According to r2SCAN+rVV10, GeTe (#62) has a volume of 28.4 Å³/atom. As measured, GeTe (Fm-3m) has a volume of 26.81 Å³/atom (diffraction).

At the r²SCAN level, RaSi (#63) shows a volume of 34.0 Å³/atom.

According to r2SCAN+rVV10, ZrOS (#62) has a volume of 16.8 Å³/atom. Experiment gives ZrOS (P213) a volume of 15.40 Å³/atom (diffraction).

At the r²SCAN level, Rb4SnSi2Te6 (C2) shows a volume of 39.1 Å³/atom.

At the r²SCAN level, RbZnH3 (#160) shows a volume of 17.4 Å³/atom.

According to PBEsol, Pt2CuAg (#164) has a volume of 14.5 Å³/atom.

According to r2SCAN+rVV10, Mg2NbN3 (#9) has a volume of 10.4 Å³/atom.

According to r²SCAN, LaTcSi3 (#107) has a volume of 18.7 Å³/atom.

At the r²SCAN level, BaAl2Si2O8 (C2/c) shows a volume of 14.2 Å³/atom. As measured, BaAl2Si2O8 (P21/c) has a volume of 14.31 Å³/atom (diffraction).

According to r²SCAN, Tb3Pd4In (#229) has a volume of 20.4 Å³/atom.

According to PBE, LiBa2Bi3 (#107) has a volume of 35.4 Å³/atom.

At the r2SCAN+rVV10 level, LiAg2 (#164) shows a volume of 16.2 Å³/atom.

According to r²SCAN, PmInSe2 (#166) has a volume of 30.0 Å³/atom.

According to PBEsol, TlPaO4 (R-3m) has a volume of 13.2 Å³/atom.

At the HSE06 level, ZnSbAs (I212121) shows a volume of 24.4 Å³/atom.

According to r2SCAN+rVV10, SiB3N3H4 (#5) has a volume of 10.9 Å³/atom.

According to PBEsol, NaAcGeS4 (#4) has a volume of 26.4 Å³/atom.

According to rev-vdW-DF2, GeBrF (#62) has a volume of 24.7 Å³/atom.

According to vdW-DF-cx, YBiTe2 (Cmcm) has a volume of 29.7 Å³/atom.

According to r2SCAN+rVV10, NaSnI3 (Cm) has a volume of 38.3 Å³/atom.

According to r2SCAN+rVV10, GeBr·H2O (#8) has a volume of 17.7 Å³/atom.

According to r2SCAN+rVV10, K2CaSnTe4 (#121) has a volume of 35.2 Å³/atom.

According to r2SCAN+U, BeCo2O4 (#227) has a volume of 8.1 Å³/atom.

According to r2SCAN+rVV10, Ta2Fe4ZnGe (#123) has a volume of 13.1 Å³/atom.

According to r2SCAN+rVV10, CaEuSnCl6 (#149) has a volume of 29.2 Å³/atom.

According to r²SCAN, Al2Si3C3N2 (#160) has a volume of 10.4 Å³/atom.

At the r²SCAN level, K34Cd5SiO24 (#157) shows a volume of 19.8 Å³/atom.

At the r2SCAN+rVV10 level, Mn2As2O7 (C2/m) shows a volume of 12.5 Å³/atom. Experimentally, it has a volume of 12.57 Å³/atom (295 K, diffraction).

According to r²SCAN, Be2PdS3 (#131) has a volume of 15.9 Å³/atom.

According to r²SCAN, CaSnO3 (#148) has a volume of 13.4 Å³/atom. In experiments on it, the volume is 13.29 Å³/atom (diffraction).

According to r2SCAN+rVV10, RbHIBr (Ima2) has a volume of 33.0 Å³/atom.

At the r²SCAN level, RaWO4 (I41/a) shows a volume of 18.0 Å³/atom.